Computed values

tetragonal CaHgF4 (space group P4/nmm), superlattice with a 2 + 2 repeat / PET-MAD-S 1.6 (machine-learned potential) / shear modulus (Hill average) 30.49 GPa / Young's modulus (Hill average) 82.43 GPa / Poisson's ratio (Hill average) 0.352 / longitudinal speed of sound in a polycrystal 4.594 km/s / transverse speed of sound in a polycrystal 2.198 km/s / elastic Debye temperature 306.2 K
cubic MoPdNi4 (space group F-43m) / HSE06 / calculated band gap 0.0 eV
monoclinic ordered Ge0.25Si0.75 (space group Cc) / MS-B86bl / density of states within about 0.2 eV of the Fermi level 0.050 states/eV per atom
cubic RuCu7 (space group Fm-3m) / PBEsol / bulk modulus 185 GPa
orthorhombic ZrSi2C3 (space group Imm2), -1.2% isotropic strain within the (100) plane / PBEsol (remark: without LO-TO splitting) / highest zone-center phonon frequency 810 cm⁻¹
cubic ZrNb3C4 (space group Pm-3m) / SCAN+rVV10 / volume 12 Å³ per atom
rhombohedral ordered In0.25Ga0.75P0.75Sb0.25 (space group R3m) / GFN1-xTB (tight binding) (remark: without LO-TO splitting) / highest zone-center phonon frequency 355 cm⁻¹
trigonal ordered BeHg0.5Zn1.5Te3 (space group P3m1) / HSE06 / formation energy -0.5 eV per atom
cubic ZrRuCoAl (space group F-43m) / vdW-DF2 / formation energy -0.7 eV per atom
tetragonal HfRh4Zn2Si (space group P4/mmm) / LDA / calculated band gap 0.0 eV
orthorhombic TiPd5 (space group Cmmm) / LDA / formation energy -0.5 eV per atom
AgTlSe2 (space group R-3m), +2.4% biaxial strain in the (11-20) plane / PBEsol (remark: without LO-TO splitting) / highest zone-center phonon frequency 146 cm⁻¹
2H-aluminum phosphide, +1.6% isotropic strain within the (0001) plane / r²SCAN / lattice constant a 3.924 Å / lattice constant c 6.300 Å / density 2.291 g/cm³ / mean distance to the nearest neighbour 2.381 Å / shortest distance from P to its first shell of neighbours 2.381 Å / longest distance from P to its first shell of neighbours 2.392 Å [experiment: unstrained AlP (cubic, F-43m): density = 2.4 g/cm³ (300 K)]
HgZnSSe (space group R3m) / r2SCAN+SOC / volume 24 Å³ per atom
La2SeSPo (space group Cm) / PET-MAD-S 1.6+D3(BJ) (machine-learned potential) / energy of mixing from La2S2Po and La2Se2Po in the P-3m1 structure 12.21 meV/atom
gamma-indium monoselenide / r2SCAN+D3(BJ) / lattice constant a 4.024 Å / lattice constant c 25.31 Å / density 5.442 g/cm³ / mean distance to the nearest neighbour 2.645 Å [experiment: a = 4 Å (rhombohedral, X-ray diffraction), density = 5.53 g/cm³ (rhombohedral)]
cubic niobium monoxide (NbO) (space group Pm-3m), at p = 2.5 GPa / HSE03 / calculated band gap 0.0 eV [experiment: NbO (NaCl type, Pm-3m) at ambient pressure: band gap = 0 eV (a metal, no gap)]
monoclinic bismuth(III) sulfide (Bi2S3) (space group C2/m) / LDA / volume 24 Å³ per atom [experiment: Bi2S3 (Pnma): volume = 25.35 Å³/atom (diffraction)]
Ag2Br3Cl (space group Pm) / MACE-MPA-0 (machine-learned potential) (remark: doubtful: it includes the strain energy of another functional's geometry) / formation energy -0.4 eV per atom
trigonal Zr4V2C3 (space group P31m) / PBEsol / density of states within about 0.2 eV of the Fermi level 0.978 states/eV per atom
monoclinic TiSn2Se6 (space group C2/m) / r²SCAN (remark: doubtful: it includes the strain energy of another functional's geometry) / formation energy -0.7 eV per atom
LuCoIrGe2 (space group I-4m2) / PBEsol (remark: without LO-TO splitting) / highest zone-center phonon frequency 307 cm⁻¹
tetragonal Y4ZnAl3 (space group P4/mmm) / HSE06 / calculated band gap 0.0 eV
Pt5Rh (space group P4/mmm) / LAK / volume 16 Å³ per atom